Within LDA, Li2CdZnAs2 (R3m) is found to have a lowest zone-center optical phonon frequency (negative if imaginary) of 55.70 cm-1.
Within HSE06, BLi (#194) (constrained to the IrB lattice) is found to have a lowest zone-center optical phonon frequency (negative if imaginary) of -524.6 cm-1.
N6Ta3TiZr2 (#155) was studied in PET-OMat-S (machine-learned potential), where its lowest zone-center optical phonon frequency (negative if imaginary) equals 149.8 cm-1.
cubic double perovskite AlO6Sr2Ta ([001] axis strained uniaxially by +1.2%) was studied in HSE06, where its lowest zone-center optical phonon frequency (negative if imaginary) equals 10.86 cm-1.
Within PBEsol, Ba3In2O6 (#139) (+1% biaxial strain parallel to (110)) is found to have a lowest zone-center optical phonon frequency (negative if imaginary) of 50.02 cm-1, a one-third of the trace of the high-frequency dielectric tensor of 4.779 and a polarization-averaged long-wavelength refractive index of 2.186.
tetragonal GeO2 (applied [001]–[110] shear of +3%) was studied in r²SCAN, where its lowest zone-center optical phonon frequency (negative if imaginary) equals 166.5 cm-1, its one-third of the trace of the high-frequency dielectric tensor equals 4.012 and its polarization-averaged long-wavelength refractive index equals 2.003. In the lab, unstrained GeO2 (P42/mnm) shows an electronic permittivity of 4.4 (along c). In the lab, unstrained GeO2 (tetragonal, rutile, P42/mnm) shows a refractive index of 2.05.
Rb3BAs2 (C2/c) (+5.4% shear strain between [001] and [010]) was studied in PBEsol, where its lowest zone-center optical phonon frequency (negative if imaginary) equals 41.82 cm-1, its one-third of the trace of the high-frequency dielectric tensor equals 4.784 and its polarization-averaged long-wavelength refractive index equals 2.187.
Within PET-OMAD-S (machine-learned potential), TiNbVBi (I4/mmm) (+0.5% biaxial strain in the (100) plane) is found to have a lowest zone-center optical phonon frequency (negative if imaginary) of 59.01 cm-1.
Within r²SCAN, Mg2LaTaO6 (C2/m) is found to have a lowest zone-center optical phonon frequency (negative if imaginary) of -114.4 cm-1, a one-third of the trace of the high-frequency dielectric tensor of 3.868 and a polarization-averaged long-wavelength refractive index of 1.967.
Within PET-OMat-S (machine-learned potential), SiSn (#186) is found to have a lowest zone-center optical phonon frequency (negative if imaginary) of 35.87 cm-1.
Within PET-OMat-S (machine-learned potential), In2LiS2Sb (#119) is found to have a lowest zone-center optical phonon frequency (negative if imaginary) of 35.34 cm-1, a lattice thermal conductivity at 300 K, averaged over x, y and z of 6.391 W m⁻¹ K⁻¹, a κ_L perpendicular to c at 300 K of 8.064 W m⁻¹ K⁻¹ and a directionally averaged lattice thermal conductivity at 300 K without isotope scattering of 6.413 W m⁻¹ K⁻¹.
Within r²SCAN, Ir2MoTi3 (#65) (-0.5% biaxial strain parallel to (001)) is found to have a lowest zone-center optical phonon frequency (negative if imaginary) of 111.3 cm-1.
Within PBEsol+D3(BJ)-ATM, Al2Se5 (#87) (-0.5% biaxial strain parallel to (001)) is found to have a lowest zone-center optical phonon frequency (negative if imaginary) of 99.41 cm-1, a one-third of the trace of the high-frequency dielectric tensor of 11.49, a polarization-averaged long-wavelength refractive index of 3.390 and a linear birefringence (e-ray index minus o-ray index) of -0.927.
Within PET-OMat-S (machine-learned potential), CuMg4Si (#97) is found to have a lowest zone-center optical phonon frequency (negative if imaginary) of 119.5 cm-1.
Within LDA, K2H2Te (C2/c) is found to have a lowest zone-center optical phonon frequency (negative if imaginary) of -84.09 cm-1.
AlNaTe2 (#166) was studied in MACE-MPA-0 (machine-learned potential), where its lowest zone-center optical phonon frequency (negative if imaginary) equals 69.26 cm-1.
Within MACE-MPA-0+D3(BJ) (machine-learned potential), H6Li2O6Pt (#147) (-0.75% biaxial strain parallel to (0001)) is found to have a lowest zone-center optical phonon frequency (negative if imaginary) of 179.0 cm-1.
Cd2HgTe6Zn3 (#156) was studied in PBEsol, where its lowest zone-center optical phonon frequency (negative if imaginary) equals 18.25 cm-1.
CdSnTe2 (#156) was studied in rVV10, where its lowest zone-center optical phonon frequency (negative if imaginary) equals 13.58 cm-1.
CoHfNiSi3 (#160) was studied in PET-OMat-S (machine-learned potential), where its lowest zone-center optical phonon frequency (negative if imaginary) equals 105.7 cm-1.
ISeY (#59) (-1% biaxial strain parallel to (001)) was studied in rVV10, where its lowest zone-center optical phonon frequency (negative if imaginary) equals 39.45 cm-1.
Within SevenNet-0 (machine-learned potential), AsSr4 (#221) is found to have a lowest zone-center optical phonon frequency (negative if imaginary) of 45.84 cm-1.
MgWSe4 (P2/c) was studied in PBEsol, where its lowest zone-center optical phonon frequency (negative if imaginary) equals 33.21 cm-1.
F6GaSc (#148) was studied in PET-MAD-S 1.6 (machine-learned potential), where its lowest zone-center optical phonon frequency (negative if imaginary) equals 102.0 cm-1.